Calculated properties

compound  space group  system  functional  remark  result  experiment
BeCs4As2  R-3m  -  GAM  doubtful: it includes the strain energy of another functional's geometry  enthalpy of formation -0.1 eV atom⁻¹  -
LaCuSb  P63/mmc  -  HSEsol+SOC  -  calculated Eg 0.0 eV  -
HgZnCu2Pt8  I4/mmm  -  DFT-HSE06  -  density of electronic states g(E) within roughly 0.4 eV on either side of the Fermi level 0.566 states/eV per atom  -
Zn4MnZr  F-43m  -  DFT-r2SCAN  -  cell volume per atom 15 Å3/atom  -
B2AsN  P-4m2  +1.5% biaxial strain in the (001) plane  GFN1-xTB (tight binding)  without LO-TO splitting  highest phonon wavenumber at q = 0 (without LO–TO splitting) 846 1/cm  -
K2CaMgAs2  P-4m2  -  PET-OMat-S (machine-learned potential)  -  lowest optical phonon frequency at Γ (imaginary shown as negative) 70.71 1/cm; direction-averaged lattice contribution to the thermal conductivity at 300 K 1.387 W/m-K; κph(300 K) perpendicular to the c axis 1.623 W/m-K; phonon thermal conductivity along the c-axis at 300 K 0.915 W/m-K; average lattice thermal conductivity of the isotopically pure crystal at 300 K 1.396 W/m-K  -
YSi2TaO8  I-4m2  -  GW (G₀W₀@r²SCAN)  -  calculated Eg 5.5 eV  -
NbAlO4  F-43m  -  MACE-MPA-0 (machine-learned potential)  -  lowest optical phonon frequency at Γ (imaginary shown as negative) 48.88 1/cm  -
RbMgZnBO3Br2  R3  -  DFT-r2SCAN  without LO-TO splitting  highest phonon wavenumber at q = 0 (without LO–TO splitting) 1261 1/cm  -
tetragonal VLaO4  I41/amd  -  r²SCAN+D3(BJ)  -  cell volume per atom 15 Å3/atom  VLaO4 (P21/c): volume = 13.91 Å³/atom (diffraction)
Co5As  Cmmm  -  DFT-PBEsol  -  cell volume per atom 11 Å3/atom  -
Co2ZrP2  P-3m1  +3% uniaxial strain along [11-20], other dimensions held  DFT-PBEsol  -  density of electronic states g(E) within roughly 0.2 eV on either side of the Fermi level 0.845 states/eV per atom; ΔE vs. the undeformed cell 10.78 meV atom⁻¹; stress along the uniaxial loading direction (positive for tension) 8.237 GPa  -